When intermetallic Hf5Mn4Cu (P4/mmm, No. 123) is calculated with GGA-PBEsol, the density of states within about 0.2 eV of the Fermi level is 1.067 states/eV per atom, the spin polarisation near the Fermi level is -34.27 % and the largest spin moment on one atom is 0.869 μB.

We ran GGA-PBEsol on cubic KTaO3 ((110)-plane biaxial strain: -1%) and found that its calculated band gap is 2.08 eV. As measured, unstrained KTaO3 (Pm-3m) has a band gap of 3.5 eV (powder, diffuse reflectance).

When Cu6TaVTe8 (copper tantalum vanadium telluride) (P-4m2, No. 115) ((110)-plane biaxial strain: +1%) is calculated with GGA-PBEsol, the volume is 25.1 Å³/atom.

We ran HSE on NaYO2 (sodium yttrium oxide) (R-3m, No. 166) and found that its calculated smallest direct gap is 6.082 eV.

We ran HISS on La3Al15Zr5O37 (Cc) (on the lattice of La3Al15Ti5O37) (remark: doubtful: the cells may differ in a second way, such as a distortion that only some of them made, so their differences needn't come from the stated change) and found that its calculated smallest direct gap is 6.231 eV.

When intermetallic TaMo2 (Fd-3m, No. 227) is calculated with PET-OMat-S (machine-learned potential), the shear modulus (Hill average) is 47.48 GPa, the Young's modulus (Hill average) is 132.9 GPa, the elastic constant C11 is 272.0 GPa, the elastic constant C12 is 193.6 GPa, the elastic constant C44 is 53.99 GPa and the Poisson's ratio (Hill average) is 0.399.

When hexagonal CdTe is calculated with PET-OMat-S+D3(BJ) (machine-learned potential), the elastic constant C44 is 10.32 GPa, the Poisson's ratio (Hill average) is 0.363, the longitudinal speed of sound in a polycrystal is 3.149 km/s, the transverse speed of sound in a polycrystal is 1.459 km/s and the elastic Debye temperature is 150.0 K. In the lab, CdTe (F-43m) shows a Poisson's ratio of 0.4 and a Debye temperature of 161 K (calorimetric, low-temperature heat capacity). In the lab, CdTe (zincblende, F-43m) shows a longitudinal speed of sound of 3.4 km/s (300 K) and a transverse speed of sound of 1.7 km/s (300 K).

When ZrCo6Ge4Si2 (P-6m2, No. 187) ((0001)-plane biaxial strain: +3%) is calculated with PET-OMat-S (machine-learned potential), the energy relative to the unstrained cell is 22.97 meV/atom and the mean in-plane stress, positive in tension is 8.857 GPa.

When Rb3TaSeTe3 (R3m) is calculated with LDA (remark: doubtful: it includes the strain energy of another functional's geometry), the formation energy is -0.82 eV/atom.

When Hg2SnS2Te (P3m1) is calculated with HSE, the density of states within about 0.2 eV of the Fermi level is 0.202 states/eV per atom.

When In2Al3As3Sb2 (Imm2) (+1.5% biaxial strain in the (001) plane) is calculated with HSE, the calculated band gap is 1.02 eV.

When Cd3SnSe4 (cadmium tin selenide) (I-42m, No. 121) is calculated with r²SCAN, the formation energy is -0.57 eV/atom.

When MnWP2 (manganese tungsten phosphide) (P6_3/mmc, No. 194) is calculated with HSE03, the largest spin moment on one atom is 2.847 μB.

When ZrNbFe2P2 (Pmn21) is calculated with GGA-PBEsol, the volume is 13.0 Å³/atom.

When Ti2FeIr2PdZnGa (I2_12_12_1, No. 24) (uniaxially strained by +1.2% along [100]) is calculated with r²SCAN, the density of states within about 0.4 eV of the Fermi level is 0.390 states/eV per atom, the spin polarisation near the Fermi level is 2.43 %, the largest spin moment on one atom is 1.350 μB, the energy relative to the unstrained cell is 1.254 meV/atom and the uniaxial stress, positive in tension is 1.978 GPa.

When CsTaH6 (R-3) is calculated with PET-MAD-S 1.6 (machine-learned potential) (remark: doubtful; without LO-TO splitting), the highest zone-center phonon is 1910 cm-1.

We ran GGA-PBEsol on BaSrNH (Cm, No. 8) ((010)-plane biaxial strain: -1%) and found that its volume is 20.1 Å³/atom.

When Hf2Zr2O (P4/mmm) is calculated with SCAN (remark: doubtful: it includes the strain energy of another functional's geometry), the formation energy is -1.21 eV/atom.

When TlInSe (thallium indium selenide) (C2/m, No. 12) ((001)-plane biaxial strain: +1%) is calculated with LDA, the volume is 28.0 Å³/atom.

When Ba2GaSbO6 (Fm-3m) is calculated with HSE, the density is 7.161 g/cm³, the mean distance to the nearest neighbour is 2.170 Å, the lattice constant a is 8.049 Å and the mean distance from the Sb site to its 6 nearest neighbours is 1.998 Å.

We ran HSE on Cs3NaNb4O12 (cesium sodium niobium oxide) (Im-3m, No. 229) (remark: doubtful) and found that its hole mass (harmonic mean over directions) is 0.962 m_e.

We ran HSE on CrRuFe2P4 (chromium ruthenium iron phosphide) (Pm, No. 6) and found that its calculated band gap is 0.00 eV.

When face-centered cubic Ag is calculated with HSE, the volume is 17.7 Å³/atom. In the lab, it shows a volume of 17.06 Å³/atom (diffraction).

We ran r²SCAN on Lu2Cr2C3 (lutetium chromium carbide) (C2/m, No. 12) ((100)-plane biaxial strain: -0.8%) and found that its calculated band gap is 0.00 eV.